Comparing methods with experiment: electronic dielectric constant

C-type Sc2O3. Calculations give 4.6 with DFT-PBE, 4.64 with DFT-PBEsol and 4.67 with DFT (LDA). Experiment gives 4 (from n squared) and 3.96 (square of refractive index).

ceria (CeO2) (Fm-3m). Calculations give 5.69 with DFT-HSE06, 7.957 with DFT-PBE and 7.72 with DFT (LDA). Experiment gives 5.31 (single crystal, transmissivity and reflectivity).

3C-SiC (F-43m). Calculations give 7.057 with DFT-PBEsol, 6.966 with DFT (LDA) and 7 with DFT-PBE. In the lab it is 6.52 (3C, index squared extrapolated to zero photon energy, refractive index extrapolation), 6.5 (3C) and 6.38 (3C, 298 K).

rock-salt LiCl (Fm-3m). Calculations give 2.948 with DFT-PBE, 2.83 with DFT-HSE06 and 2.83 with DFT-r2SCAN. Measurements give 2.7 (table mostly at 300 K).

ordered chalcopyrite ZnSnP2. Calculations give 9.6 with DFT-HSE06, 10.53 with DFT-r2SCAN and 12.7 with DFT (LDA). In the lab it is 8.08 (chalcopyrite, 300 K).

4H-SiC. Calculations give 6.62 with DFT-r2SCAN, 6.47 with DFT-HSE06 and 7.139 with DFT (LDA). Experiment gives 6.78 (4H, along c) and 6.56 (4H, in the basal plane).

InSe (R3m). Calculations give 7.79 with r²SCAN with independent particles and HSE06's gap, 7.61 with r²SCAN, on the structure from HSE06+D3 and 7.32 with HSE06+D3. Experiment gives 7.34 (layered, in the basal plane, reflectivity).

ZnTe (F-43m). Calculations give 9.07 with DFT-PBEsol, 7.33 with DFT-HSE06 and 9.15 with DFT (LDA). In the lab it is 7.3 (cubic, 300 K).

Bi2Te3 (R-3m). Calculations give 24.17 with DFT-PBE. Measurements give 50 (along c) and 85 (in the basal plane).

α-MoO3 (Pnma). Calculations give 5.06 with r²SCAN and r²SCAN+rVV10, 4.67 with DFT-HSE06 and 4.96 with DFT-r2SCAN. In the lab it is 5.7, 5.31 and 5 (300 K, average over directions).

1T-HfS2 (P-3m1). Calculations give 6.87 with DFT-HSE06, 9.72 with DFT (LDA) and 7.5 with DFT-r2SCAN. Measurements give 6.2 (CdI2 type, in the basal plane, 298 K, infrared reflectance), 5.3 (CdI2 type, in the basal plane, 298 K, infrared reflectance) and 6.3 (in the basal plane, FTIR micro-reflectance).

6H-SiC (P63mc). Calculations give 6.61 with DFT-r2SCAN, 7.183 with DFT-PBEsol and 6.25 with r²SCAN shifted to the HSE06 gap. Measurements give 6.7 (6H, 300 K) and 6.52 (6H).

stibnite Sb2S3. Calculations give 11.17 with DFT-r2SCAN, 14.9 with DFT-PBEsol and 11 with DFT-PBE. Measurements give 7.2 (in the basal plane, 320 K, infrared reflectance) and 9.5 (along c, 320 K, infrared reflectance).

cubic EuTiO3. Calculations give 7.49 with HSEsol and 7.18 with HSE06+D3. Measurements give 5.88 (perovskite, ceramic, 300 K, infrared reflectivity above phonon frequencies).

HgIn2Te4 (I-42m). Calculations give 13.2 with DFT (LDA), 9.58 with DFT-r2SCAN and 11.6 with DFT-PBE. In the lab it is 8.57 (defect stannite, single crystal, in the basal plane, 300 K, infrared reflectivity).

zinc-blende AlP (F-43m). Calculations give 8.141 with DFT-PBE, 7.11 with PBE0 and 7.22 with DFT-HSE06. Experiment gives 7.54, 7.5 (zinc-blende), 7.6 (zincblende, 300 K) and 7.4 (cubic).